- AlGa$_{2}$SbAs$_{2}$ (P3m1, no. 156): DFT (r2SCAN) density 4.859 g/cm³, mean distance to the nearest neighbour 2.488 Å, lattice constant a 4.131 Å, lattice constant c 10.13 Å, mean distance from the Sb site to its 4 nearest neighbours 2.605 Å
- SnSi (P21): DFT (PBEsol) density 5.315 g/cm³, mean distance to the nearest neighbour 2.549 Å, lattice constant a 6.268 Å, lattice constant b 6.937 Å, lattice constant c 6.329 Å, β of the conventional cell 90.02 °
- GeMoCSn (Pmm2, no. 25): DFT (PBEsol) density 6.610 g/cm³, mean distance to the nearest neighbour 2.160 Å, lattice constant a 3.474 Å, lattice constant b 3.585 Å, lattice constant c 6.037 Å, mean distance from the Mo site to its 2 nearest neighbours 1.980 Å
- perovskite lanthanum yttrium oxide, initial space group Pna21: DFT (r2SCAN) density 6.003 g/cm³, mean distance to the nearest neighbour 2.276 Å, lattice constant a 6.087 Å, lattice constant b 8.524 Å, lattice constant c 5.881 Å, shortest distance from Y to another atom 2.241 Å [observed: a = 5.89, b = 6.086, c = 8.511 Å (orthorhombic perovskite, Pbnm setting, on the paper's own axes)]
- Zn$_{4}$Mn (Im$\bar{3}$m, no. 229), -1% strain applied along the [001] axis: DFT (PBEsol) (remark: not the ground state) density 5.837 g/cm³, mean distance to the nearest neighbour 2.445 Å, shortest distance from Zn to its first shell of neighbours 2.445 Å, longest distance from Zn to its first shell of neighbours 2.445 Å, mean transverse strain 0.528 %
- AlMo$_{2}$Zr$_{3}$N$_{6}$ (P3m1, no. 156): DFT (PBEsol) density 7.455 g/cm³, mean distance to the nearest neighbour 2.180 Å, lattice constant a 2.965 Å, lattice constant c 16.87 Å, mean distance from the Al site to its 6 nearest neighbours 2.070 Å
- rutile tungsten dioxide: DFT (PBEsol) density 10.88 g/cm³, mean distance to the nearest neighbour 1.968 Å, lattice constant a 4.966 Å, lattice constant c 2.673 Å, mean distance from the W site to its 6 nearest neighbours 2.017 Å [observed: WO2 (δ, P21/c): density 10.82 g/cm³ (theoretical (X-ray) density)]
- CSi7 (P-43m): DFT (PBE) density 2.461 g/cm³, mean distance to the nearest neighbour 2.142 Å, lattice constant a 5.202 Å, mean distance from the C site to its 4 nearest neighbours 2.024 Å
- Y2ScAlO6 (P4/mmm): DFT (PBE) density 4.932 g/cm³, mean distance to the nearest neighbour 2.048 Å, lattice constant a 3.897 Å, lattice constant c 7.663 Å, mean distance from the Y site to its 12 nearest neighbours 2.741 Å
- MoCrO$_{6}$ (Amm2, no. 38): rev-vdW-DF2 density 4.159 g/cm³, mean distance to the nearest neighbour 1.748 Å, lattice constant a 3.626 Å, lattice constant b 3.654 Å, lattice constant c 14.70 Å, mean distance from the Cr site to its 5 nearest neighbours 1.800 Å
- TiPtS2Se2 (P2/m): PBE+D3(BJ) density 6.529 g/cm³, mean distance to the nearest neighbour 2.458 Å, lattice constant a 5.660 Å, lattice constant b 3.547 Å, lattice constant c 5.906 Å, β of the conventional cell 94.07 °
- Hf5Pt3Si8 (Pm): DFT (r2SCAN) density 10.83 g/cm³, mean distance to the nearest neighbour 2.520 Å, lattice constant a 6.442 Å, lattice constant b 3.850 Å, lattice constant c 10.53 Å, β of the conventional cell 90.51 °
- FeRuS$_{4}$ (P2/m, no. 10): DFT (LDA) density 5.731 g/cm³, mean distance to the nearest neighbour 2.219 Å, lattice constant a 4.427 Å, lattice constant b 3.430 Å, lattice constant c 5.441 Å, β of the conventional cell 90.08 °
- Mn$_{2}$PdPt (C2/m, no. 12): DFT (PBEsol) (remark: not the ground state) density 11.82 g/cm³, mean distance to the nearest neighbour 2.655 Å, lattice constant a 8.577 Å, lattice constant b 2.811 Å, lattice constant c 4.878 Å, β of the conventional cell 100.8 °
- niobium digermanide (I4/mmm, no. 139): DFT (PBEsol) density 8.260 g/cm³, mean distance to the nearest neighbour 2.753 Å, lattice constant a 3.362 Å, lattice constant c 8.474 Å, mean distance from the Nb site to its 10 nearest neighbours 2.772 Å [observed: NbGe2 (CrSi2 type, P6222): density 8.2 g/cm³ (x-ray density)]
- TiZrMg$_{2}$O$_{6}$ (P4/mmm, no. 123): DFT (PBE) density 3.717 g/cm³, mean distance to the nearest neighbour 2.087 Å, lattice constant a 3.998 Å, lattice constant c 7.927 Å, mean distance from the Mg site to its 12 nearest neighbours 2.825 Å